First-principles data

Compound, Space group, Case, experiment, Theory, Calculated band gap [eV]
rhombohedral La3Au3Bi2SbH3, "R3, #146", -, -, r2SCAN0, 1.31
monoclinic MgSiP2, "Cm, #8", -, "MgSiP2 (chalcopyrite, I-42d): band gap 2.34 eV (UV-vis-NIR transmittance)", DFT-r2SCAN, 0.53
half-Heusler TaRuSb, -, uniaxial strain ∥ [001]: +2.4%, -, TASK, 1.01
rhombohedral BaSiO3, "R-3m, #166", uniaxial strain ∥ [1-100]: -3%, -, M05-2X, 9.34